Simulation summary

Crystal, Symmetry, System, observed, Method, Remark, Result
Pb4Sn3S6Se, Cm, P = 4 GPa, -, PBEsol, -, longest distance from Sn to its first shell of neighbours 2.913 Å; change in volume -5.894 %
V4C3, R-3m, -, -, OFR2, -, volume 9.7 Å³/atom
Ga3AlNAs3, R3m, -, -, HSE06, -, calculated band gap 0.00 eV
α-elemental tin, Fd-3m, -, volume = 34.19 Å³/atom (diffraction), SCAN, -, volume 35.2 Å³/atom
CuAuAl2Te4, I-4, P = 2 GPa, -, PBEsol, -, mean electron effective mass 0.09 m_e
Pb2HgS2Te, Cm, -, -, PBEsol, -, density 7.878 g/cm³; mean distance to the nearest neighbour 2.699 Å; lattice constant a 17.47 Å; lattice constant b 4.335 Å; lattice constant c 4.605 Å; β of the conventional cell 102.7 °
InGaS2, P3m1, at the lattice parameters of InGaSe2, -, MACE-MPA-0+D3(BJ) (machine-learned potential), -, shear modulus (Hill average) 10.06 GPa; Young's modulus (Hill average) 24.40 GPa; elastic constant C11 63.92 GPa; elastic constant C12 16.65 GPa; elastic constant C13 -2.67 GPa; elastic constant C33 15.21 GPa
Mg2HgZnS4, P3m1, -, -, PBEsol, without LO-TO splitting, highest zone-center phonon frequency 378 cm-1
bismuthinite (Bi2S3), Pnma, -3% uniaxial strain along [001], -, r²SCAN+D3(BJ), -, "hole mass (harmonic mean over directions) 0.791 m_e; energy relative to the unstrained cell 4.315 meV/atom; uniaxial stress, positive in tension -1.829 GPa"
TaMoRu3Co3, P-4m2, "+0.75% shear, axes [100] and [001]", -, PET-OMat-S (machine-learned potential), -, energy relative to the unstrained cell 0.389 meV/atom; shear stress 1.240 GPa
AuCuFe2O4, P-6m2, -1.2% (0001) biaxial strain, -, r2SCAN, -, calculated band gap 0.00 eV
C10H10Br2N2Pd, C2/m, -, -, LDA, doubtful, mean electron effective mass 1.49 m_e
IrAsS, Pmn21, -, -, revTPSS, doubtful: it includes the strain energy of another functional's geometry, formation energy -0.48 eV/atom
Hf3ZrSe7Te, P3m1, -, -, rev-vdW-DF2, -, calculated band gap 0.00 eV
CClN, Pmmn, P = 3 GPa, -, PBEsol+D3(BJ), -, lowest optical phonon at the zone centre (negative if imaginary) 99.18 cm⁻¹
BaMg2Si2O7, C2/c, -2% uniaxial deformation along [100], -, PET-OMAD-S (machine-learned potential), -, "energy relative to the unstrained cell 1.249 meV/atom; uniaxial stress, positive in tension -1.514 GPa"